DFT results

Task: estimate the HSE06 result for Sr2Pt3Ge in R-3m.
Answer: DOS within ~0.2 eV of EF 0.387 states/eV per atom, GH 37.17 GPa, E_VRH 100.1 GPa, elastic modulus C11 186.9 GPa, elastic modulus C12 64.79 GPa and elastic modulus C13 71.25 GPa

Task: estimate the LDA result for Sr2MoO5 in C2 (at 6 GPa).
Answer: volume 14.8 Å3/atom

Task: estimate the PBEsol result for Ba2LaRuO6 in R-3 (-2% uniaxial strain along [11-20]) (remark: not the ground state).
Answer: volume 15.3 Å3/atom
As measured, unstrained Ba2LaRuO6 (P-1) has a volume of 15.59 Å³/atom (diffraction).

Q: What does GAM give for Mn3Co4Zn in R-3m (remark: doubtful: it includes the strain energy of another functional's geometry)?
A: The E_f is 0.01 eV/atom.

Q: What does Stillinger-Weber (force field) give for Hg4CdSe2Te3 in Imm2 (-1% biaxial strain in the (010) plane)?
A: The lowest q = 0 optical phonon frequency ν_opt (minus sign if imaginary) is 32.11 cm⁻¹.

Q: What does PBEsol give for BeCdO2 in I-42d (+1% uniaxial strain along [100])?
A: The volume is 10.4 Å3/atom.

Task: estimate the HSE06 result for Pb4CdTeSe4 in I4/m.
Answer: theoretical band-gap energy 0.89 eV

Q: What does PET-MAD-S 1.6 (machine-learned potential) give for Mo10AlSn in C2/m?
A: The polycrystalline shear wave velocity is 2.739 km s⁻¹ and the ΘD (elastic) is 363.5 K.

Q: What does HSE06 give for Ba4LiZn in P4/mmm?
A: The DOS within ~0.2 eV of EF is 0.973 states/eV per atom, the GH is 6.08 GPa, the E_VRH is 15.37 GPa, the elastic modulus C11 is 24.12 GPa, the elastic modulus C12 is 4.93 GPa and the elastic modulus C13 is 5.90 GPa.

Q: What does BLYP+D3(BJ) give for B1 magnesium selenide?
A: The volume is 19.8 Å3/atom.

Q: What does PBEsol give for MnPdNi4 in F-43m (remark: without LO-TO splitting)?
A: The top zone-centre optical mode is 428 cm⁻¹.

Q: What does LDA give for Au2Ga2S3Se in P3m1 (at 3 GPa)?
A: The volume is 21.4 Å3/atom.